First-principles data

Formula  Space group  Case  Theory  Remark  Result  measured
AlBN2  P-4m2, tetragonal  -  PBEsol  -  mean atomic volume 8.0 Å^3/atom  -
LaPtGaN  P4/nmm, tetragonal  [100] axis strained uniaxially by +1.2%  PBEsol  -  mean atomic volume 17.3 Å^3/atom  -
MgScRhPt  F-43m, cubic  -  WC  -  mean atomic volume 15.8 Å^3/atom  -
NbWGe  P4/nmm, tetragonal  -  PET-OMat-S (machine-learned potential)  -  wavenumber of the lowest-lying optical phonon at the Brillouin zone centre (negative if imaginary) 93.10 cm^-1  -
Hf3Zr3PtPd  R3, rhombohedral  -  r²SCAN+rVV10  -  enthalpy of formation -0.43 eV per atom  -
In3TiSn2O6  C2/m  -  EV93  -  electronic DOS in a window of about ±0.4 eV centered on the Fermi energy 0.168 states/eV per atom  -
Ru4IrRhSi2  P-4m2, tetragonal  -  r2SCAN  -  electronic DOS in a window of about ±0.2 eV centered on the Fermi energy 0.958 states/eV per atom  -
D03 Cu3Al  -  [111] axis strained uniaxially by -0.5%  MS1  -  theoretical VBM–CBM gap 0.00 eV  -
MgPb3S3Se  R3m  +1.5% biaxial strain in the (0001) plane  TASK  -  optical absorption threshold at 10 per micron 3.087 eV; reflectance at 589 nm 28.61 %; refractive index at 589 nm 3.300; k at 589 nm 0.036; refractive index at 193 nm 1.143; k at 193 nm 1.821  -
In2AgSb  P4/mmm, tetragonal  -  r2SCAN  -  mass density 7.795 g/cm^3; average nearest-neighbor distance ⟨d_NN⟩ 3.202 Å; a-axis length 4.809 Å; unit-cell edge length c 4.230 Å; In-site bond length averaged over the 8 nearest neighbours 3.202 Å  -
WAlO4  Immm, orthorhombic  P = 10 GPa  MS-B86bl  doubtful: the cells may differ in a second way, such as a distortion that only some of them made, so their differences needn't come from the stated change  electronic DOS in a window of about ±0.4 eV centered on the Fermi energy 0.490 states/eV per atom  -
zinc(II) oxide  -  -  PBEsol  -  mean atomic volume 11.8 Å^3/atom  volume 11.90 Å³/atom (298 K, diffraction)
CaAuO2  Cmmm, orthorhombic  -  r2SCAN  -  mean atomic volume 13.9 Å^3/atom  -
Zn3STe2  Imm2, orthorhombic  -  PET-OMat-S (machine-learned potential)  -  bulk modulus 48 GPa  -
Na6AsPS8  Pm  +2% uniaxial strain along [001]  r2SCAN  doubtful  effective mass of electrons 1.99 m_e  -
Nb3TiSi2Sn2  P3m1, trigonal  -  M06-SX  -  electronic DOS in a window of about ±0.4 eV centered on the Fermi energy 0.305 states/eV per atom  -